Compound, Space group, Case, lab value, Theory, Remark, Result
YSc2Al3N6, P-3m1, -, -, HSE06, -, calculated maximum gap around the Fermi energy 0.951 eV; calculated energy of the lowest unoccupied state relative to the highest occupied state 0.951 eV
Cd2Al7GeAs8S2, R3m, middle pair, -, HSE06, doubtful: a label or description may not fit the structure that was computed, calculated maximum gap around the Fermi energy 1.181 eV
MgMo3S4, P-1, -, -, LDA, -, calculated maximum gap around the Fermi energy 1.047 eV; calculated energy of the lowest unoccupied state relative to the highest occupied state 1.047 eV
Cs2ZrSe3, Cmcm, "substitutional Hf impurity at the Zr site (HfZr), sublattice concentration 1/4", -, HSE06, -, calculated maximum gap around the Fermi energy 2.267 eV; calculated energy of the lowest unoccupied state relative to the highest occupied state 2.267 eV
Mg3Cd3S5Se, Pm, -, -, HSE06, -, calculated maximum gap around the Fermi energy 2.534 eV; calculated energy of the lowest unoccupied state relative to the highest occupied state 2.534 eV
rutile GeO2, P42/mnm, "Se substituting for Ge, 1 in 16", "undoped GeO2 (rutile, P42/mnm): band gap 4.68 eV (10 K, optical absorption)", PBEsol, -, calculated maximum gap around the Fermi energy 1.589 eV; calculated energy of the lowest unoccupied state relative to the highest occupied state 1.589 eV
strontium aluminum niobate, I4/m, "neutral Sr vacancy (VSr), simulation box of 40 atoms", -, rMS-RPBEl, -, calculated maximum gap around the Fermi energy 3.396 eV; calculated energy of the lowest unoccupied state relative to the highest occupied state 0.000 eV
magnesium molybdate, C2/c, "substitutional N impurity at the O site (NO) (2-fold site), sublattice concentration 1/24", "MgMoO4 (C2/m): optical gap 4.97 eV (the energy at which the edge's Urbach tails converge, from 100 to 500 K, by optical absorption, on a single crystal)", DSH, doubtful, calculated maximum gap around the Fermi energy 3.270 eV
beta-platinic oxide, Pnnm, -, "PtO2 (P-3m1): band gap 1.8 eV (nanostructure, quoted from Jin et al.)", GW (G0W0 from r²SCAN), "doubtful: the step to a band edge, which was taken from another method's bands, may not hold here", calculated maximum gap around the Fermi energy 1.415 eV; calculated energy of the lowest unoccupied state relative to the highest occupied state 1.415 eV
Sr3SiO, Imma, -, "Sr3SiO (Pnma): optical gap 0.84 eV (from a Tauc plot for a direct gap, at room temperature, by diffuse reflectance, on a pressed powder)", RS-DDH, -, calculated maximum gap around the Fermi energy 0.548 eV; calculated energy of the lowest unoccupied state relative to the highest occupied state 0.548 eV
W2Se3Te, P2/m, -, -, HSE06+D3(BJ), -, calculated maximum gap around the Fermi energy 1.033 eV; calculated energy of the lowest unoccupied state relative to the highest occupied state 1.033 eV
CdHg2S3, Cc, -, -, HSE06, -, calculated maximum gap around the Fermi energy 0.923 eV; calculated energy of the lowest unoccupied state relative to the highest occupied state 0.923 eV
SrGe2, Pnma, "Ca substituting for Sr (9-fold site), 1 in 8", -, TPSSh, -, calculated maximum gap around the Fermi energy 0.755 eV; calculated energy of the lowest unoccupied state relative to the highest occupied state 0.755 eV
barium nickel trioxide, P63mc, "substitutional Na impurity at the Ni site (NaNi), sublattice concentration 1/6", -, LDA+U, -, calculated maximum gap around the Fermi energy 1.424 eV; calculated energy of the lowest unoccupied state relative to the highest occupied state 0.000 eV
KLiBr2, Cmcm, "neutral Br vacancy (VBr) (4-fold site), simulation box of 32 atoms", -, HSE06, "doubtful: a hybrid seldom loses a moment, so this one has probably kept a false state from its start", calculated maximum gap around the Fermi energy 4.340 eV; calculated energy of the lowest unoccupied state relative to the highest occupied state 0.000 eV; cell spin magnetic moment 0.000 μ_B; maximum site-projected spin moment 0.000 μ_B
Li8N2Te, I41md, -, -, HSEsol, -, calculated maximum gap around the Fermi energy 3.394 eV; calculated energy of the lowest unoccupied state relative to the highest occupied state 3.394 eV
YSc2InN4, C2/m, "neutral N vacancy (VN) (next to 1 In, 3 Sc and 2 Y), simulation box of 32 atoms", -, PBEsol, -, calculated maximum gap around the Fermi energy 0.400 eV; calculated energy of the lowest unoccupied state relative to the highest occupied state 0.000 eV
Ga7Te10, R32, "neutral Te vacancy (VTe) (site 1 of 5), simulation box of 34 atoms", -, PBEsol+D3, doubtful, calculated maximum gap around the Fermi energy 0.351 eV
Y2NCl3, Pbcn, "neutral Cl vacancy (8-fold site), 24-atom cell", -, r²SCAN+rVV10, doubtful, calculated maximum gap around the Fermi energy 2.503 eV
In3GaP4, R3m, -, "In0.75Ga0.25P (P63mc): band gap 1.6 eV (nanostructure, 10 K, photoluminescence assigned to band-to-band emission)", r²SCAN+rVV10, -, calculated maximum gap around the Fermi energy 0.869 eV; calculated energy of the lowest unoccupied state relative to the highest occupied state 0.869 eV
scheelite-type BaMoO4, I41/a, "Ni substituting for Mo, 1 in 4", "undoped BaMoO4 (scheelite, I41/a): optical gap 4.5 eV (powder, ball-milled 5 h at 500 rpm, crystallite size 24 nm, UV-Vis absorption)", r²SCAN+rVV10, doubtful, calculated maximum gap around the Fermi energy 1.745 eV
ZnPSeS2, -, "neutral Se on the P site (SeP) in a sheet, simulation box of 30 atoms", -, LDA, "doubtful: the cell, or its vacuum, may be too small for this result", calculated maximum gap around the Fermi energy 0.241 eV; calculated energy of the lowest unoccupied state relative to the highest occupied state 0.000 eV
FrRb2Ag3Sb2, R-3m, "neutral Ar in an interstitial position (Ar_{i}), simulation box of 32 atoms", -, revPBE0, -, calculated maximum gap around the Fermi energy 2.280 eV; calculated energy of the lowest unoccupied state relative to the highest occupied state 2.280 eV
GaAl2B2N5, Imm2, -, -, B1WC, -, calculated maximum gap around the Fermi energy 3.946 eV; calculated energy of the lowest unoccupied state relative to the highest occupied state 3.946 eV
CdZn5S6, R3, -, -, PBEsol+D3(BJ), -, calculated maximum gap around the Fermi energy 2.290 eV; calculated energy of the lowest unoccupied state relative to the highest occupied state 2.290 eV
SnGe7Te8, Pm, -, -, HSE06, -, calculated maximum gap around the Fermi energy 0.639 eV; calculated energy of the lowest unoccupied state relative to the highest occupied state 0.639 eV
MgCd3Te4, P-43m, -, -, HSE06, -, calculated maximum gap around the Fermi energy 1.986 eV; calculated energy of the lowest unoccupied state relative to the highest occupied state 1.986 eV
TiC2O6, P21/c, "substitutional Bi impurity at the Ti site (BiTi), sublattice concentration 1/4", -, vdW-DF-cx, -, calculated maximum gap around the Fermi energy 1.439 eV; calculated energy of the lowest unoccupied state relative to the highest occupied state 0.174 eV
Tl2PdBr4, P4/mmm, "neutral Br vacancy (VBr), simulation box of 28 atoms", -, DSH, doubtful, calculated maximum gap around the Fermi energy 2.780 eV
Ga3AlP3As, Pm, "neutral P vacancy (VP) (next to 4 Ga), simulation box of 32 atoms", -, HSE06, -, calculated maximum gap around the Fermi energy 0.780 eV; calculated energy of the lowest unoccupied state relative to the highest occupied state 0.000 eV
zircon-type ZrSiO4, -, "substitutional Li impurity at the Zr site (LiZr), sublattice concentration 1/6", undoped ZrSiO4 (I41/amd): band gap 7.1 eV (estimate from synchrotron-excited luminescence spectra), HSE06, -, calculated maximum gap around the Fermi energy 5.097 eV; calculated energy of the lowest unoccupied state relative to the highest occupied state 0.000 eV; cell spin magnetic moment 3 μ_B; maximum site-projected spin moment 0.385 μ_B
cadmium metatitanate, Pmc21, "neutral O vacancy (VO) (site 3 of 4), simulation box of 40 atoms", "undoped CdTiO3 (Pnma): band gap 2.8 eV (powder, diffuse reflectance)", PBEsol, -, calculated maximum gap around the Fermi energy 1.137 eV; calculated energy of the lowest unoccupied state relative to the highest occupied state 0.736 eV